PBE gives O₆PbSrTa₂ (space group Fm3̄m) an enthalpy of formation of -2.43 eV atom⁻¹.

SevenNet-l3i5 (machine-learned potential) gives NbSe₅Ta (space group Amm2) (remark: without LO-TO splitting) a highest-frequency Γ mode without LO–TO splitting of 235 cm^-1.

LAK gives NbO₈Ti₃ (space group C2/m) ((001) in-plane biaxial strain of -2.4%) a theoretical energy band gap of 0.00 eV.

PBEsol gives AlCuRu (space group F4̄3m) a theoretical energy band gap of 0.00 eV.

HSE06 predicts that B₂N₃Sb (space group C2/m) has a theoretical energy band gap of 1.20 eV.

PBE predicts that a two-dimensional structure of PtSe₈Sn₂Zr (isotropic in-plane strain of +0.75%) has an ionization potential (IP) of 5.84 eV.

SevenNet-l3i5 (machine-learned potential) predicts that Ag₃Cu₂NiSn₂ (space group R3m) (remark: without LO-TO splitting) has a highest-frequency Γ mode without LO–TO splitting of 164 cm^-1.

PBE predicts that HfZr3Se8 (space group P4/mmm) (at 5 GPa) (remark: doubtful) has a near-Fermi-level density of states (DOS, window half-width ≈ 0.4 eV) of 0.425 states/eV per atom.

PBEsol gives layered hexagonal scandium mononitride (remark: doubtful) an orientationally averaged electronic relative permittivity εr,∞ of 8.487 and a zero-frequency electronic refractive index (directional average) of 2.913. In experiments on ScN (Fm-3m), the electronic permittivity is 8.3 (film, spectroscopic ellipsometry) and the refractive index is 2.46.

PBEsol gives N₂NbV (space group Pmm2) (+2.25% biaxial strain parallel to (001), zero out-of-plane strain) an avg. NN distance rNN of 2.145 Å, a minimum first-shell distance around N of 2.116 Å and a first-shell N bond distance (max.) of 2.201 Å.

PBEsol gives Fe2Co3Au3 (space group P4mm) a near-Fermi-level density of states (DOS, window half-width ≈ 0.2 eV) of 0.779 states/eV per atom, a spin polarization ratio near the Fermi energy of -58.86 % and a maximum local spin moment of 2.905 μB.

PBEsol predicts that Cd4ZnS2Se3 (space group Imm2) has a cell length a of 4.157 Å, a b-axis length of 20.84 Å, a unit cell dimension c of 5.892 Å, a ρ_calc of 5.310 g/cm³ and an avg. NN distance rNN of 2.482 Å.

LDA gives AlCoNi (space group Cm) a net spin moment of 0.11 μB per atom.

MACE-MPA-0 (machine-learned potential) gives Fe₆NiPt (space group P4/mmm) ((110) in-plane biaxial strain of -0.75%) a volume of 12.4 Å3/atom.

PET-MAD-S 1.6 (machine-learned potential) gives PbGe7 (space group P3m1) an enthalpy of formation of 0.11 eV atom⁻¹.

PET-MAD-S 1.6 (machine-learned potential) gives AlBN₂ (space group P3m1) ((0001) in-plane biaxial strain of -1.5%) an E(ε) − E(0) of 7.505 meV/atom and an avg. in-plane stress (+ = tension) of -10.12 GPa.